compound & symmetry & observed & functional & result \\
\hline
RbBS2 & R-3c, No. 167 & volume = 26.48 Å³/atom (diffraction) & the RPA on the volume (on r2SCAN's orbitals) & V_RPA 26.48 Å³/atom \\
Fe4Pt(101) surface & I4/m, No. 87 & - & r2SCAN & γ_surf 2.31 J/m2 \\
epsilon-Fe5Al8 & - & - & r2SCAN & atomic volume 13.2 Å³/atom \\
AlN & - & - & derived from diffusion Monte Carlo on cohesion (with LDA's fixed nodes) and from the RPA on formation and cohesion (on r2SCAN's orbitals) & RPA underestimation of the cohesive energy 0.22 eV atom⁻¹ \\
Ta2Ni3Ga & P63/mmc & - & r2SCAN & formation energy -0.33 eV atom⁻¹ \\
KAg2FeV2O8 & P-3, No. 147 & - & r2SCAN+U & G 31 GPa; Young's modulus E 84 GPa \\
Al2CS & P-3m1 & - & HSE06 & calculated energy band gap 3.40 eV \\
cubic Li3Bi & Fm-3m & band gap = 0.7 eV (thermal gap) & HSE06 & calculated energy band gap 0.80 eV \\